| Formula | Symmetry | System | observed | Method | Atomic volume [Å3/atom] |
|---|---|---|---|---|---|
| La3Ni2S6 | I4/mmm | -2.4% biaxial strain in the (001) plane | - | DFT-r2SCAN | 21 |
| tetragonal LaAuGa₆ | No. 123 | (001) biaxial strain, ε = +1.5% | - | DFT-PBEsol | 20 |
| Li9BiSb2 | Immm | +1.5% biaxial strain in the (001) plane | - | SevenNet-l3i5 (machine-learned potential) | 18 |
| orthorhombic CuTiO₃ | No. 62 | - | - | DFT-r2SCAN | 10 |
| triclinic C₁₄H₁₄N₄O₆ | No. 2 | external pressure of 3 GPa | C14H14N4O6 (P-1) at ambient pressure: volume 9.09 Å³/atom (100 K, diffraction) | HSE06+D3(BJ) | 8 |
| TiGa12 | Im-3 | - | - | PET-OMat-S (machine-learned potential) | 18 |
| tetragonal SiO₂ | No. 122 | external pressure of 6 GPa | SiO2 (P3121) at ambient pressure: volume 12.58 Å³/atom (diffraction) | DFT-r2SCAN | 12 |
| Al4Se4TeS | Pmm2 | +3% biaxial strain in the (100) plane | - | CHGNet 0.3.0 (machine-learned potential) | 29 |